Simulation summary

[SevenNet-0 (machine-learned potential)] MoW2Nb in P2/m, no. 10, +1% equibiaxial strain in (001): energy relative to the unstrained cell = 2.469 meV/atom, mean in-plane stress, positive in tension = 2.416 GPa
[hybrid DFT (HSE06)] SiPI in Ima2, no. 46: calculated smallest direct gap = 1.372 eV
[PBE+U] Fe3Rb3Cs2O6 in I-42d, no. 122: largest spin moment on one atom = 4.110 μB
[AM05] ThSbTe in P4/nmm: density of states within about 0.2 eV of the Fermi level = 0.490 states/eV per atom
[SevenNet-0 (machine-learned potential)] Sn2CdMgBa4 in R-3m, no. 166: shear modulus (Hill average) = 6.83 GPa, Young's modulus (Hill average) = 18.42 GPa, elastic constant C11 = 32.71 GPa, elastic constant C12 = 15.55 GPa, elastic constant C13 = 12.19 GPa, elastic constant C33 = 36.90 GPa
[DFT (r2SCAN)] AlCuLi6 in P-6m2, no. 187 (remark: doubtful): volume = 16.2 Å³ per atom
[DFT-PBEsol] VTaO5 in Cmmm, no. 65, at a pressure of 6 GPa: volume = 16.4 Å³ per atom [measured: VTaO5 (Pnma) at ambient pressure: volume 16.19 Å³/atom (diffraction)]
[DFT-PBE] ScYTi2O6 in P3m1, no. 156, at a pressure of 1.5 GPa: calculated band gap = 0.00 eV
[HSE06@PBE] GaInS2, 2D sheet (remark: doubtful): electron affinity = 3.76 eV
[PET-OMat-S (machine-learned potential)] ZnAl2SnN4 in Pm: shear modulus (Hill average) = 88.23 GPa, Young's modulus (Hill average) = 222.7 GPa, Poisson's ratio (Hill average) = 0.262, longitudinal speed of sound in a polycrystal = 7.407 km/s, transverse speed of sound in a polycrystal = 4.205 km/s, elastic Debye temperature = 604.0 K
[DFT-PBE] Fe4Dy2LuGe4 in Immm, no. 71: energy of formation = -0.48 eV per atom
[DFT-PBE] NiFe3BaC in P6/mmm, no. 191: lattice constant a = 5.350 Å, lattice constant c = 6.744 Å
[DFT-PBEsol] AlScIn2N4 in Pm, no. 6, +1% equibiaxial strain in (100): longest distance from Al to its first shell of neighbours = 2.008 Å, strain normal to the (100) plane = -0.680 %
[DFT (r2SCAN)] AlGa2Sc3N6 in Cm, no. 8: shortest distance from N to its first shell of neighbours = 1.855 Å, longest distance from N to its first shell of neighbours = 2.143 Å
[DFT-PBE] GeSiN2O in Cm, no. 8, uniaxial [100] strain of -3%, laterally clamped: mean distance to the nearest neighbour = 1.716 Å, shortest distance from O to its first shell of neighbours = 1.641 Å, longest distance from O to its first shell of neighbours = 1.774 Å
[DFT (r2SCAN)] Heusler Co2FeGe in Fm-3m, no. 225, at a pressure of 10 GPa: net moment = 1.49 μB per atom [measured: Co2FeGe (full-Heusler, Fm-3m) at ambient pressure: saturation moment per atom 1.385 μB]
[DFT-PBEsol] VHfS4, 2D sheet: work function = 5.80 eV
[HSE06@PBE] cubic perovskite ZrSrO3: calculated smallest direct gap = 5.550 eV
[DFT (r2SCAN)] KCo4F13 in I-4: net moment = 0.00 μB per atom
[DFT-PBEsol] Ni2SeO in P4/mmm, at 2.5 GPa: calculated band gap = 0.00 eV
[DFT-PBEsol] gamma-HMnO2: mean electron mass = 1.53 electron masses
[DFT-PBEsol] alpha-Zr, uniaxial [0001] strain of +1%: volume = 22.5 Å³ per atom [measured: unstrained Zr (P63/mmc): volume 23.28 Å³/atom (diffraction)]
[MACE-MPA-0 (machine-learned potential)] Ru2PbSrO6 in Amm2, no. 38, +2.4% equibiaxial strain in (001): volume = 13.0 Å³ per atom
[DFT-PBEsol] AgPb in Pm-3m: volume = 22.7 Å³ per atom
[PET-OMAD-S (machine-learned potential)] Pt9Re in P-6m2, no. 187, at a pressure of 12 GPa: volume = 14.4 Å³ per atom
[vdW-DF-cx] MoVNbSc in Pm, no. 6: density of states within about 0.2 eV of the Fermi level = 1.266 states/eV per atom, mean Fermi velocity = 2.841 10⁵ m/s
[PET-OMat-S (machine-learned potential)] Ru7IrGe2Si6 in Pm, no. 6: lowest optical phonon at the zone centre (negative if imaginary) = 72.57 cm⁻¹
[DFT-PBE] GeSiO4 in C2, no. 5, ordered C2 structure with 75% unlike-atom pairs: volume = 16.2 Å³ per atom
[DFT-PBEsol] CuW in P4/mmm, no. 123, -1% equibiaxial strain in (001): lowest optical phonon at the zone centre (negative if imaginary) = 153.4 cm⁻¹
[DFT (r2SCAN)] cubic perovskite ZrBaO3, +3% equibiaxial strain in (001) (remark: doubtful): hole mass (harmonic mean over directions) = 1.299 m_e
[DFT-PBE] AlGaInP3 in Cm, no. 8, at a pressure of 4 GPa: longest distance from Ga to its first shell of neighbours = 2.366 Å, change in volume = -4.836 %
[MACE-MPA-0+D3(BJ) (machine-learned potential)] Nb2LiRbO6 in R3, no. 146: energy of formation = -2.58 eV per atom